First-principles data

1. Mg3Al2O6 (magnesium aluminum oxide) [R3m], Ag replacing Mg (Ag_Mg) (site 2 of 3), 1/12 substitution: GGA-PBEsol a-axis lattice constant 3.149 Å, unit cell dimension c 40.94 Å, mean distance between the dopant and its 4 nearest neighbours 2.145 Å, per-atom volume change ΔV/V0 1.380 %
2. TiPI [P3m1], Si replacing P (Si_P), 1/9 substitution: PBE+D3(BJ) a-axis lattice constant 3.621 Å, unit cell dimension c 5.973 Å, mean distance between the dopant and its 3 nearest neighbours 2.525 Å, per-atom volume change ΔV/V0 -1.264 %
3. Cd3HgS2Se2 [Pmm2], As replacing Se (As_Se) (next to 2 Cd and 2 Hg), 1/8 substitution: GGA-PBE a-axis lattice constant 4.275 Å, lattice constant b 8.550 Å, unit cell dimension c 6.145 Å, mean distance between the dopant and its 4 nearest neighbours 2.601 Å, per-atom volume change ΔV/V0 -0.206 %
4. ordered HfS1.5Se0.5 [P3m1]: PBE+D3(BJ) a-axis lattice constant 3.633 Å, unit cell dimension c 11.66 Å
5. spinel MgRh2O4 [Fd-3m]: GGA-PBE a-axis lattice constant 8.622 Å; vs lab value: a = 8.53 Å (powder)
6. MgAgSb [F-43m], Ge substituting for Sb, 1 in 8: r²SCAN a-axis lattice constant 6.461 Å, mean distance between the dopant and its 4 nearest neighbours 2.709 Å, per-atom volume change ΔV/V0 -2.098 %
7. ordered K0.5Rb0.5Au [Fm-3m]: r²SCAN a-axis lattice constant 8.041 Å
8. Cd2ZnS3 (cadmium zinc sulfide) [I-4m2]: GGA-PBE a-axis lattice constant 4.052 Å, unit cell dimension c 17.43 Å, mass density 4.485 g/cc, mean nearest-neighbour (NN) spacing 2.468 Å, minimum atomic pair distance r_min 2.389 Å
9. ZrN (zirconium nitride) [P6_3/mmc], Ti replacing Zr (Ti_Zr), 1/18 substitution: r²SCAN a-axis lattice constant 3.174 Å, unit cell dimension c 5.477 Å, mean distance between the dopant and its 6 nearest neighbours 2.246 Å, per-atom volume change ΔV/V0 -1.045 %
10. β-ZrNI: r2SCAN+D3(BJ) a-axis lattice constant 3.723 Å, unit cell dimension c 31.51 Å; vs lab value: a = 3.718, c = 31.381 Å (single crystal, single-crystal X-ray diffraction)
11. IrO2 [P42/mnm], F substituting for O, 1 in 16: GGA-PBE a-axis lattice constant 4.557 Å, unit cell dimension c 3.192 Å, mean distance between the dopant and its 3 nearest neighbours 2.101 Å, per-atom volume change ΔV/V0 1.175 %
12. KFe2As2 (potassium iron arsenide) [I4/mmm]: GGA-PBE a-axis lattice constant 3.739 Å, unit cell dimension c 14.23 Å, mass density 5.016 g/cc, mean nearest-neighbour (NN) spacing 2.554 Å, minimum atomic pair distance r_min 2.340 Å; vs lab value: a = 3.842 Å
13. ordered In0.5Ga0.5P [P3m1]: GGA-PBEsol a-axis lattice constant 3.987 Å, unit cell dimension c 6.587 Å
14. ordered Hf0.75Zr0.25Se2 [P-3m1], P replacing Se (P_Se) (site 3 of 4), 1/24 substitution: PBE+D3(BJ) a-axis lattice constant 3.712 Å, unit cell dimension c 23.96 Å, mean distance between the dopant and its 3 nearest neighbours 2.538 Å, per-atom volume change ΔV/V0 -1.678 %
15. ordered Al0.75In0.25Sb [P-43m], Ge replacing Sb (Ge_Sb), 25% Ge substitution: r²SCAN a-axis lattice constant 6.163 Å, mean distance between the dopant and its 4 nearest neighbours 2.539 Å, per-atom volume change ΔV/V0 -5.146 %
16. rhombohedral BiAlO3 [R3c], Si substituting for Al, 1 in 8: GGA-PBEsol a-axis lattice constant 5.345 Å, unit cell dimension c 13.20 Å, mean distance between the dopant and its 6 nearest neighbours 1.820 Å, per-atom volume change ΔV/V0 -1.012 %
17. Ti6CN5 [P2/m], P replacing N (P_N) (site 3 of 3), 10% P substitution: GGA-PBEsol a-axis lattice constant 5.252 Å, lattice constant b 3.034 Å, unit cell dimension c 7.414 Å, mean distance between the dopant and its 6 nearest neighbours 2.293 Å, per-atom volume change ΔV/V0 4.873 %
18. Sc2InAl2N5 (scandium indium aluminum nitride) [R-3m], Mg replacing Sc (Mg_Sc), 16.7% Mg substitution: GGA-PBEsol a-axis lattice constant 3.080 Å, unit cell dimension c 37.54 Å, mean distance between the dopant and its 6 nearest neighbours 2.212 Å, per-atom volume change ΔV/V0 -0.610 %
19. Co2NiCu2Al5 intermetallic [P4mm], Si replacing Al (Si_Al) (site 2 of 5), 20% Si substitution: GGA-PBEsol a-axis lattice constant 2.880 Å, unit cell dimension c 14.33 Å, mean distance between the dopant and its 14 nearest neighbours 2.632 Å, per-atom volume change ΔV/V0 -0.960 %
20. InGaAlN3 (indium gallium aluminum nitride) [P3m1], Ge replacing N (Ge_N) (next to 1 Ga and 3 In), 1/18 substitution: GGA-PBEsol a-axis lattice constant 3.282 Å, unit cell dimension c 16.54 Å, mean distance between the dopant and its 4 nearest neighbours 2.408 Å, per-atom volume change ΔV/V0 3.733 %
21. Si7Ge6Sn [Cm]: GGA-PBE a-axis lattice constant 6.944 Å, lattice constant b 4.009 Å, unit cell dimension c 23.06 Å
22. ordered Sc0.875Al0.125N [C2/m], S replacing N (S_N) (site 2 of 4), 1/16 substitution: GGA-PBEsol a-axis lattice constant 13.76 Å, lattice constant b 3.164 Å, unit cell dimension c 10.47 Å, mean distance between the dopant and its 6 nearest neighbours 2.391 Å, per-atom volume change ΔV/V0 3.074 %
23. hexagonal Laves phase TaFe2, Zn replacing Fe (Zn_Fe) (site 2 of 2), 12.5% Zn substitution: GGA-PBEsol a-axis lattice constant 4.745 Å, unit cell dimension c 7.842 Å, mean distance between the dopant and its 6 nearest neighbours 2.430 Å, per-atom volume change ΔV/V0 3.446 %
24. Mo4SSeTe6 [Pm], Bi replacing Mo (Bi_Mo) (site 1 of 4), 1/8 substitution: rev-vdW-DF2 a-axis lattice constant 6.027 Å, lattice constant b 3.471 Å, unit cell dimension c 14.34 Å, mean distance between the dopant and its 6 nearest neighbours 3.056 Å, per-atom volume change ΔV/V0 5.706 %
25. cubic BAs: GGA-PBEsol a-axis lattice constant 4.781 Å, mass density 5.212 g/cc, mean nearest-neighbour (NN) spacing 2.070 Å, average bond length from As to its 4 closest atoms 2.070 Å; vs lab value: a = 4.777 Å, density = 5.22 g/cm³ (zincblende, 300 K)
26. Ti4CoAl7 intermetallic [Pmmm], Zn replacing Al (Zn_Al) (site 2 of 5), 7.14% Zn substitution: GGA-PBE (remark: not the ground state) a-axis lattice constant 3.880 Å, lattice constant b 3.982 Å, unit cell dimension c 11.93 Å, mean distance between the dopant and its 12 nearest neighbours 2.810 Å, per-atom volume change ΔV/V0 -0.400 %
27. SrCu4As2 (strontium copper arsenide) [R-3m], S replacing As (S_As), 7.14% S substitution: r²SCAN a-axis lattice constant 4.146 Å, unit cell dimension c 23.81 Å, mean distance between the dopant and its 4 nearest neighbours 2.446 Å, per-atom volume change ΔV/V0 0.250 %
28. ZrTiSi2 [Pmn21]: GGA-PBEsol a-axis lattice constant 3.702 Å, lattice constant b 6.696 Å, unit cell dimension c 5.140 Å, mass density 5.090 g/cc, mean nearest-neighbour (NN) spacing 2.526 Å, minimum atomic pair distance r_min 2.428 Å
29. PtNiGeSi [Pmn21]: GGA-PBE a-axis lattice constant 3.564 Å, lattice constant b 5.524 Å, unit cell dimension c 5.960 Å, mass density 10.03 g/cc, mean nearest-neighbour (NN) spacing 2.393 Å, minimum atomic pair distance r_min 2.350 Å
30. ordered Ge0.625Si0.375 [P3m1]: GGA-PBEsol a-axis lattice constant 3.933 Å, unit cell dimension c 12.91 Å
31. LaLuTa2O8 (lanthanum lutetium tantalum oxide) [C2], Nb replacing Ta (Nb_Ta) (site 1 of 2), 1/4 substitution: GGA-PBE a-axis lattice constant 7.126 Å, lattice constant b 11.21 Å, unit cell dimension c 5.136 Å, mean distance between the dopant and its 4 nearest neighbours 1.901 Å, per-atom volume change ΔV/V0 0.036 %
32. Zn2PBr [P3m1]: r²SCAN a-axis lattice constant 3.983 Å, unit cell dimension c 6.993 Å, mass density 4.177 g/cc, mean nearest-neighbour (NN) spacing 2.360 Å, average bond length from Br to its 3 closest atoms 2.643 Å